{"compound": "monoclinic Zr2NiGe2", "space_group": "C2/m", "method": "DFT-r2SCAN", "density ρ [g cm⁻³]": 7.62, "decomposition energy ΔEd (compound minus competing phases) [meV/atom]": 18, "cohesive energy (E_coh) [eV atom⁻¹]": 5.60, "density of states at the Fermi level [per eV per atom]": 0.58}
{"compound": "cubic neodymium zirconate", "space_group": "Fd-3m", "method": "DFT-r2SCAN", "mean atomic volume [A^3/atom]": 14, "lab value": "volume 13.86 Å³/atom (diffraction)"}
{"compound": "orthorhombic europium", "space_group": "Cmme", "method": "DFT-r2SCAN", "heat of formation [eV atom⁻¹]": 0.0}
{"compound": "triclinic Li8Ta7VO24", "space_group": "P1", "method": "DFT-HSE06", "calculated band gap [eV]": 3.4}
{"compound": "Ba2Rh2Pb", "space_group": "C2/c", "method": "DFT-r2SCAN", "mean atomic volume [A^3/atom]": 27}
{"compound": "scheelite-type barium tungstate", "space_group": "I41/a", "method": "DFT-HSE06", "calculated band gap [eV]": 6.3}
{"compound": "orthorhombic Hf2CuSi4", "space_group": "Cmcm", "system": "(041)-oriented surface", "method": "DFT-r2SCAN", "surface energy σ [J/m2]": 1.8}
{"compound": "Zr2N", "space_group": "P-3m1", "method": "DFT-r2SCAN", "remark": "the magnetic order is undecided", "magnetic moment [μ_B/atom]": 0.2}
{"compound": "BiTiNbO6", "space_group": "Pna21", "method": "r2SCAN+U", "shear modulus μ [GPa]": 79, "Young's modulus E [GPa]": 198}
{"compound": "orthorhombic Mg7CrMo16O32", "space_group": "I222", "method": "r2SCAN+U", "density ρ [g cm⁻³]": 5.54, "decomposition energy ΔEd (compound minus competing phases) [meV/atom]": 30}
{"compound": "cubic FeIr3", "space_group": "Pm-3m", "system": "(111)-oriented surface", "method": "DFT-r2SCAN", "remark": "on (111), O next to Fe, H to Ir", "activation barrier Ea for H2O(ads) dissociation calculated with the r2SCAN functional [eV]": 0.87, "activation barrier Ea for dissociative adsorption of H2O(g) calculated with the r2SCAN functional [eV]": 0.40, "r2SCAN energy of H2O fragments coadsorbed on neighboring sites [eV]": -0.25, "r2SCAN transition-state energy for H2O dissociation [eV]": 0.397}
{"compound": "orthorhombic Y3GaO", "space_group": "Cmcm", "method": "DFT-r2SCAN", "density ρ [g cm⁻³]": 5.55, "decomposition energy ΔEd (compound minus competing phases) [meV/atom]": 36, "cohesive energy (E_coh) [eV atom⁻¹]": 5.19, "density of states at the Fermi level [per eV per atom]": 0.50}
{"compound": "cubic perovskite barium stannate", "system": "(100)-oriented surface", "method": "band alignment in G0W0 (on r2SCAN's bands)", "remark": "from the mean of two faces 2.0 eV apart", "G0W0 ionization potential [eV]": 6.28, "EA (G0W0) [eV]": 3.19, "lab value": "BaSnO3 (Pm-3m): ionisation energy 7.01 eV, electron affinity 3.91 eV"}
{"compound": "monoclinic FePd6", "space_group": "C2/m", "method": "DFT-r2SCAN", "density ρ [g cm⁻³]": 11.26, "decomposition energy ΔEd (compound minus competing phases) [meV/atom]": 10, "cohesive energy (E_coh) [eV atom⁻¹]": 4.29, "density of states at the Fermi level [per eV per atom]": 0.74}
{"compound": "monoclinic V2O3(SeO4)2", "space_group": "C2/c", "system": "(11-1)-oriented surface", "method": "HSE06, as a correction to r2SCAN", "E_vac − EC (HSE06) [eV]": 6.33, "IP (HSE06) [eV]": 10.06}
{"compound": "α-quartz silica", "space_group": "P3221", "system": "substitutional aluminum impurity at the silicon site", "method": "the study of a defect (r2SCAN, against HSE06's band edges, with one trapped carrier's self-interaction removed)", "mid-gap defect formation energy in the most favourable chemical-potential limit [eV]": 0.38}
{"compound": "A15 Nb3Si", "space_group": "Pm-3n", "system": "(111)-oriented surface", "method": "DFT-PBEsol", "surface energy σ [J/m2]": 2.3}
{"compound": "monoclinic manganese tetraphosphide", "space_group": "C2/c", "method": "DFT-r2SCAN", "density ρ [g cm⁻³]": 3.98, "decomposition energy ΔEd (compound minus competing phases) [meV/atom]": 22, "cohesive energy (E_coh) [eV atom⁻¹]": 3.68, "density of states at the Fermi level [per eV per atom]": 0.02, "lab value": "MnP4 (monoclinic 8-layer (8L), C2/c): density 4.082 g/cm³ (298 K, X-ray density)"}
{"compound": "Hf2MoHg", "space_group": "Fm-3m", "system": "(110) surface", "method": "the study of adsorption in HSE06+D4 (starting from r2SCAN's structures)", "HSE06-D4 Ead of H [eV]": -1.331}
{"compound": "SrAl5", "space_group": "P6/mmm", "system": "(21-32) surface", "method": "r2SCAN+rVV10", "surface energy σ [J/m2]": 1.0}
{"compound": "CaC2S2O6F6", "space_group": "R-3", "method": "r2SCAN+rVV10", "mean atomic volume [A^3/atom]": 15}
{"compound": "orthorhombic Ag7ZnCr8Zr8S32", "space_group": "Fmm2", "method": "DFT-r2SCAN", "mean atomic volume [A^3/atom]": 20}
{"compound": "orthorhombic potassium magnesium chloride", "space_group": "Pnma", "method": "r2SCAN+rVV10", "mean atomic volume [A^3/atom]": 24}
{"compound": "cubic AgTe2", "space_group": "Pa-3", "system": "(210)-oriented surface", "method": "r2SCAN+rVV10", "surface energy σ [J/m2]": 0.4}
{"compound": "tetragonal ScVGe", "space_group": "I4/mmm", "method": "DFT-r2SCAN", "bulk elastic modulus [GPa]": 97}
{"compound": "NbSiAs", "space_group": "P4/nmm", "method": "DFT-r2SCAN", "magnetic moment [μ_B/atom]": 0.0}
{"compound": "orthorhombic Ca2In2O5", "space_group": "Ima2", "method": "HSE06 with spin-orbit coupling where it matters, at 300 K", "m*_DOS,e (HSE06) [m0]": 0.36}
{"compound": "orthorhombic La5AgTe4", "space_group": "Immm", "method": "DFT-r2SCAN", "magnetic moment [μ_B/atom]": 0.0}
{"compound": "ilmenite CdTiO3", "space_group": "R-3", "system": "(0001) surface", "method": "DFT-r2SCAN", "surface energy σ [J/m2]": 0.8}
{"compound": "rhombohedral Tb2SnTe", "space_group": "R-3m", "method": "DFT-HSE06", "heat of formation [eV atom⁻¹]": -1.2}
{"compound": "beta-vanadium pentoxide", "system": "substitutional manganese impurity at the vanadium site", "method": "the study of a defect (r2SCAN+rVV10, against HSE06's band edges)", "mid-gap defect formation energy in the most favourable chemical-potential limit [eV]": 1.64}
{"compound": "Ti3VMo", "space_group": "P21/m", "system": "(010) surface", "method": "DFT-r2SCAN", "workfunction [eV]": 4.5}